DFT results

compound & symmetry & case & measured & method & V/N [Å3/atom] \\
\hline
orthorhombic Ga₂Al₃N₅ & #44 & at 15 GPa & - & PBEsol & 10.1 \\
rhombohedral TaNb₂B₆ & #166 & - & - & r2SCAN & 9.2 \\
monoclinic CsVS₂ & #15 & - & - & PET-OMat-S (machine-learned potential) & 31.7 \\
ZrTiPd2Cu2In2 & P-4m2 & - & - & HSE06 & 16.5 \\
orthorhombic KTlS₃ & #36 & - & - & r2SCAN & 27.0 \\
trigonal W₂Nb₂CN & #156 & - & - & PBEsol & 12.9 \\
fluorite-type nickel disilicide & - & (001) biaxial strain, ε = +1% & unstrained NiSi2 (Fm-3m): volume = 13.17 Å³/atom (diffraction) & HSE06 & 13.1 \\
Ge3Si & R3m & -1% biaxial strain in the (0001) plane & - & AM05 & 22.0 \\
rhombohedral CGeSi₆ & #160 & - & - & r2SCAN & 17.6 \\
hexagonal aluminum diboride & #191 & - & - & PBEsol & 8.5 \\
orthorhombic BaSrMgAs₂ & #36 & - & - & PET-OMAD-S (machine-learned potential) & 29.8 \\
La4N2O3 & C2/m & - & - & MACE-MPA-0 (machine-learned potential) & 19.4 \\
trigonal Ti₃MoAl₂ & #164 & - & - & HSE06 & 15.8 \\
KIF2 & P63/mmc & -3% biaxial strain in the (10-10) plane & - & PET-MAD-S 1.6 (machine-learned potential) & 25.2 \\
tetragonal Sc₂TiZnC & #123 & - & - & HSE06 & 16.7 \\
tetragonal Ni₂ZrGe₂ & #139 & - & - & HSE12s+SOC & 14.5 \\